DFT results

distorted-rutile niobium dioxide (space group I4_1/a)
functional: rev-vdW-DF2
formation enthalpy: -2.71 eV/atom
observed: formation enthalpy -796.2 kJ/mol (298 K)

rock-salt calcium telluride (space group Fm-3m)
functional: vdW-DF3-opt2
formation enthalpy: -1.71 eV/atom
observed: formation enthalpy -263.6 kJ/mol, or -1.366 eV/atom (B1, 298.15 K)

BiSeI (space group Pnma)
functional: r2SCAN+D4
formation enthalpy: -0.49 eV/atom
observed: formation enthalpy -102.4 kJ/mol (powder, 298 K, EMF with an ionic-liquid electrolyte)

Pd2HfIn (space group Fm-3m)
functional: r2SCAN0
formation enthalpy: -0.89 eV/atom

211 MAX phase Ta2AlC
functional: BEEF-vdW
formation enthalpy: -0.52 eV/atom

wurtz-stannite copper zinc silicon sulfide
functional: rev-vdW-DF2
formation enthalpy: -0.60 eV/atom

rock-salt rubidium iodide (space group Fm-3m)
functional: MACE-MPA-0 (a learned potential that was trained on PBE), at its own relaxed structure and not DFT's
formation enthalpy: -1.51 eV/atom
observed: formation enthalpy -328.7 kJ/mol (298 K)

monoclinic Ca5(BO3)3F (space group Cm)
functional: SCAN
formation enthalpy: -3.26 eV/atom

trigonal BaCu2GeS4 (space group P3_121)
functional: optB88-vdW
formation enthalpy: -0.91 eV/atom

infinite-layer LaNiO2
functional: B3LYP
formation enthalpy: -2.56 eV/atom

orthorhombic RbSb (space group P2_12_12_1)
functional: HSE06 hybrid DFT
formation enthalpy: -0.49 eV/atom
observed: formation enthalpy -0.5182 eV/atom (298.15 K, National Bureau of Standards selected value)

hexagonal Nd3Ga3Ge2O10S3 (space group P-62c)
functional: DFT-LDA
formation enthalpy: -2.37 eV/atom